Simulation summary

When La2GaAl2Sn (Imm2) is calculated with PBEsol, the calculated band gap is 0.00 eV.
We ran SevenNet-0 (machine-learned potential) on CaCuO2 (P21/m) (at 6 GPa) and found that its mean atomic volume is 12.0 Å^3/atom.
When Hf3SSe2Te3 (P3m1) is calculated with LDA, the average DOS within approximately ±0.2 eV of the Fermi level is 0.222 states/eV per atom.
When C9H5N (P-1, no. 2) (at p = 1.5 GPa) is calculated with PBEsol+D3(BJ), the calculated band gap is 2.81 eV.
We ran mBJ on MgAg2ZrSe4 (I-4, no. 82) (+3.6% biaxial strain parallel to (001)) and found that its calculated band gap is 2.03 eV.
We ran LDA (VWN) on elemental rubidium (I4/mmm, no. 139) (remark: doubtful: it includes the strain energy of another functional's geometry) and found that its energy relative to bcc is 0.060 meV/atom.
When Ti6Ge2Pt (P-62m, no. 189) is calculated with PBEsol, the incompressibility is 148 GPa.
We ran LDA on Pb7S5Se2 (C2/m, no. 12) (remark: doubtful: the gap is so narrow that the bands may be inverted) and found that its average electron effective mass is 0.11 m_e.
When SrAuGa6 (P4/mmm, no. 123) is calculated with LDA, the ΔE_f is -0.40 eV per atom.
When Pd3Cu7 (C2/m, no. 12) (under uniaxial strain of -2.4% in the [001] direction) is calculated with HSE06, the mean atomic volume is 12.8 Å^3/atom.
When Ni4Sn3Sb (Cm) is calculated with LDA, the average DOS within approximately ±0.4 eV of the Fermi level is 0.489 states/eV per atom.
When palmierite-type Ba3Nb2O8 (R-3m) (+1% biaxial strain in the (0001) plane, other dimensions held) is calculated with PBEsol, the hole eff. mass (directional harmonic avg.) is 1.685 m_e, the E(ε) − E(0) is 1.046 meV/atom and the average in-plane normal stress (+ tensile, − compressive) is 1.328 GPa.
When BaYb2NiO5 (Immm) is calculated with HLE17 (remark: 4f moments left out), the net magnetic moment μ is 0.22 μB per atom.
When Pb3Si2C3 (Fmm2, no. 42) is calculated with MACE-MPA-0 (machine-learned potential) (remark: doubtful: it relaxed to a cell whose proportions differ from the given one's by over 8%), the mean atomic volume is 20.5 Å^3/atom.
When Cu2CdGeSeS3 (P1) (P1 order with 50% unlike pairs) is calculated with PBEsol, the ΔE_f is -0.39 eV per atom.
As measured, MoCo3 (P63/mmc) has a formation enthalpy of -21.2 kJ/mol (298 K, solid-electrolyte emf data). We ran r²SCAN on MoCo3 (P-6m2, no. 187) (remark: doubtful) and found that its ΔE_f is 0.24 eV per atom.
When BaAlBr6 (Fm-3m, no. 225) is calculated with PBEsol, the average DOS within approximately ±0.2 eV of the Fermi level is 1.291 states/eV per atom.
We ran HSE06 on ordered Hg0.4Cd0.6Te (R3m, no. 160) (+1% biaxial strain parallel to (11-20)) and found that its calculated band gap is 0.63 eV.
We ran HSE06 on ScGaO3 (P63/mmc, no. 194) and found that its calculated lowest direct band-gap energy E_dir is 3.778 eV.
When Hf5Os4Co (P4/mmm, no. 123) (-3% biaxial strain parallel to (001)) is calculated with PBEsol, the average in-plane normal stress (+ tensile, − compressive) is -11.07 GPa.
When Pt2FeSi (Fmmm, no. 69) is calculated with PBEsol, the average DOS within approximately ±0.2 eV of the Fermi level is 0.486 states/eV per atom, the spin polarization near the Fermi level is -32.20 % and the largest on-site spin moment is 2.296 μ_B.
We ran vdW-DF-cx on MnIrO4 (P21, no. 4) (at the lattice parameters of MnCoO4) and found that its net magnetic moment μ is 0.38 μB per atom.
When NaCaIrH6 (P4/nmm, no. 129) ((001) biaxial strain, ε_∥ = +1.6%, ε_⊥ = 0) is calculated with DD-RSH-CAM, the calculated lowest direct band-gap energy E_dir is 6.226 eV.
When TiAg2Pt (P4/mmm, no. 123) is calculated with r²SCAN, the average DOS within approximately ±0.2 eV of the Fermi level is 0.694 states/eV per atom, the average v_F is 4.021 10⁵ m/s, the spin polarization near the Fermi level is 38.27 % and the largest on-site spin moment is 0.904 μ_B.